- TaNbMo2 in Cmm2: DFT (PBEsol) density of states within about 0.2 eV of the Fermi level 0.641 states/eV per atom, mean Fermi velocity 6.174 10⁵ m/s, Drude plasma energy (mean over directions) 7.368 eV, resistivity times mean free path, ρλ (mean over directions) 7.177 10⁻¹⁶ Ω m²
- titanium monosilicide in Cmmm, No. 65, ε_[010] = +2%, uniaxial: DFT (r2SCAN) (remark: without LO-TO splitting) highest zone-center phonon frequency 365 cm⁻¹
- H6LiPbTi in F-43m, No. 216: DFT (PBE) volume 11.6 Å³ per atom
- S3Sb4Te3 in C2/m, No. 12: PBE+D3(BJ) formation energy -0.21 eV per atom
- NbSe8TaTi2 in C2/m, No. 12: SevenNet-0 (machine-learned potential) shear modulus (Hill average) 34.38 GPa, Young's modulus (Hill average) 83.50 GPa
- TiPt2Pd in P4mm: MACE-MPA-0 (machine-learned potential) lowest optical phonon at the zone centre (negative if imaginary) 62.12 cm⁻¹
- silicon dioxide in Pccn, No. 56, biaxially strained by +3% in the (100) plane: DFT (r2SCAN) lattice constant a 4.587 Å, lattice constant b 8.307 Å, lattice constant c 8.846 Å, density 2.368 g/cm³, mean distance to the nearest neighbour 1.622 Å, shortest distance from Si to its first shell of neighbours 1.620 Å [measured: unstrained SiO2 (hexagonal): density = 2650 kg/m³ (298 K)]
- Co2P2TiZr in P-4m2, No. 115: BLYP volume 15.2 Å³ per atom
- lanthanum yttrium oxide in P3m1, No. 156: DFT (PBE) static dielectric constant 24.3 [measured: LaYO3 (Pnma): static permittivity = 29 (film, La2O3 and Y2O3 combined 1:1)]
- S6ScTi2Tl in Pmm2, No. 25: DFT (PBE) formation energy -1.23 eV per atom
- WMo3Se2Te6 in P3m1: HSEsol calculated smallest direct gap 1.056 eV
- Sc6HgAlC2 in P4/mmm, -2.25% biaxial strain in the (001) plane: DFT (PBEsol) density of states within about 0.2 eV of the Fermi level 0.633 states/eV per atom, energy relative to the unstrained cell 15.47 meV/atom, mean in-plane stress, positive in tension -6.348 GPa
- BiSe2Tl in R-3m, No. 166: DFT (PBEsol) volume 28.8 Å³ per atom
- InNa in Fd-3m, No. 227: PBE+D3(BJ) density of states within about 0.2 eV of the Fermi level 0.227 states/eV per atom, mean Fermi velocity 7.412 10⁵ m/s
- AsCNb2 MAX phase: DFT (r2SCAN) (remark: without LO-TO splitting) highest zone-center phonon frequency 599 cm⁻¹
- HfSSe in P-3m1: rev-vdW-DF2 shear modulus (Hill average) 25.78 GPa, Young's modulus (Hill average) 62.50 GPa, elastic constant C11 127.8 GPa, elastic constant C12 23.89 GPa, elastic constant C13 8.97 GPa
- GeSi in R3m, No. 160, biaxially strained by +2.4% in the (0001) plane: PET-MAD-S 1.6 (machine-learned potential) (remark: without LO-TO splitting) highest zone-center phonon frequency 437 cm⁻¹ [measured: Si0.5Ge0.5 (diamond-type random alloy, Fd-3m): highest zone-centre phonon = 490 cm⁻¹ (film, 300 K, Raman scattering)]
- MoN2Zr in P-6m2, No. 187, uniaxial [1-100] strain of +1%, laterally clamped: PET-OMAD-S (machine-learned potential) energy relative to the unstrained cell 1.343 meV/atom, uniaxial stress, positive in tension 4.022 GPa
- Li2NbO6Ta in R3, No. 146, at 12 GPa: HSE06@PBE calculated smallest direct gap 5.957 eV
- Al2BaO6Sn in P4/mmm, No. 123, at 1.5 GPa: DFT (r2SCAN) volume 10.6 Å³ per atom
- NbSb2TaTe8, two-dimensional structure: DFT (PBE) work function 4.35 eV
- InO3Sc in R3c, No. 161: DFT (PBE) lowest optical phonon at the zone centre (negative if imaginary) 132.5 cm⁻¹
- eta′-Cu6Sn5, biaxially strained by -1.5% in the (001) plane: DFT-LDA volume 16.5 Å³ per atom [measured: unstrained Cu6Sn5 (C2/c): volume = 17.78 Å³/atom (diffraction)]
- AgCuHgI4 in P222, No. 16, biaxially strained by +1.6% in the (100) plane: PBE0 calculated smallest direct gap 1.677 eV